Calculated properties

* InB2N3 in Cmcm, at 4 GPa: rev-vdW-DF2 volume per atom 10.4 Å3/atom
* LaNbSe4 in I41/a, -2% biaxial strain in the (001) plane: PBE volume per atom 28.5 Å3/atom
* V2O3 (vanadium trioxide) in Pnma: PBE volume per atom 9.4 Å3/atom; vs lab value: V2O3 (R-3c): volume = 9.86 Å³/atom (diffraction)
* IrRhPt6 in P-6m2: PET-OMAD-S (machine-learned potential) volume per atom 14.7 Å3/atom